## LaBiAl2O6 (space group No. 155)
SevenNet-0 (machine-learned potential) results
average volume per atom: 11.1 Å3/atom

## wurtzite GaN (space group P63mc)
PBEsol results
average volume per atom: 11.4 Å3/atom
measured: volume = 11.52 Å³/atom (diffraction)

## TaNbO4 (space group No. 65), at 20 GPa
PBEsol results
average volume per atom: 10.9 Å3/atom

## Ca2ScTaO6 (space group No. 25)
LDA results
average volume per atom: 12.5 Å3/atom

## Ru3Co3Al2 (space group No. 187)
LDA results
remark: doubtful
average volume per atom: 12.0 Å3/atom

## CeY (space group No. 166)
PBE results
average volume per atom: 30.9 Å3/atom

## BSb (space group P63mc)
PBE results
average volume per atom: 18.4 Å3/atom

## ZrWSe2Te2 (space group No. 10)
PBE+D3(BJ) results
average volume per atom: 23.4 Å3/atom

## Ta3Mo3ZnGe (space group R3), +2.4% uniaxial strain along [0001]
PET-OMAD-S (machine-learned potential) results
average volume per atom: 15.8 Å3/atom

## GeSi5 (space group No. 156), -2% uniaxial strain along [0001]
PBE results
average volume per atom: 20.6 Å3/atom

## wurtzite LiF (space group P63mc)
PET-MAD-S 1.6 (machine-learned potential) results
average volume per atom: 9.9 Å3/atom
measured: LiF (Fm-3m): volume = 8.17 Å³/atom (diffraction)

## PtPdNi2 (space group No. 139)
PBE results
average volume per atom: 13.3 Å3/atom

## Lu4Ti3O12 (space group No. 148), at 4 GPa
rev-vdW-DF2 results
average volume per atom: 10.8 Å3/atom

## chalcopyrite cadmium germanium arsenide
r2SCAN results
average volume per atom: 25.3 Å3/atom

## Cr2Ru3Si (space group No. 194)
PBE results
average volume per atom: 14.0 Å3/atom

## VFePt3Ni3 (space group No. 115)
PET-OMat-S (machine-learned potential) results
average volume per atom: 13.1 Å3/atom

## YScGa4N6 (space group No. 8), +2.4% biaxial strain in the (001) plane
MACE-MPA-0 (machine-learned potential) results
average volume per atom: 13.3 Å3/atom

## Zr2PO (space group R-3m), at 7.5 GPa
SevenNet-l3i5 (machine-learned potential) results
average volume per atom: 14.6 Å3/atom

## SnSi3O8 (space group Cmmm), -1% biaxial strain in the (001) plane
rigid-ion Morse (force field) results
average volume per atom: 9.1 Å3/atom

## Zr3N (space group No. 167), -1.5% biaxial strain in the (0001) plane
PBEsol results
average volume per atom: 17.4 Å3/atom

## PdNi (space group No. 187), +1.5% biaxial strain in the (10-10) plane
SevenNet-l3i5 (machine-learned potential) results
average volume per atom: 13.6 Å3/atom

## thenardite (sodium sulphate) (space group No. 70)
PET-OMAD-S (machine-learned potential) results
average volume per atom: 12.8 Å3/atom
measured: volume = 12.67 Å³/atom (diffraction)

## SiSn (space group C2/m)
r2SCAN results
average volume per atom: 27.0 Å3/atom

## KLaSn2O6 (space group No. 123), -1.6% biaxial strain in the (100) plane
PBEsol results
average volume per atom: 13.1 Å3/atom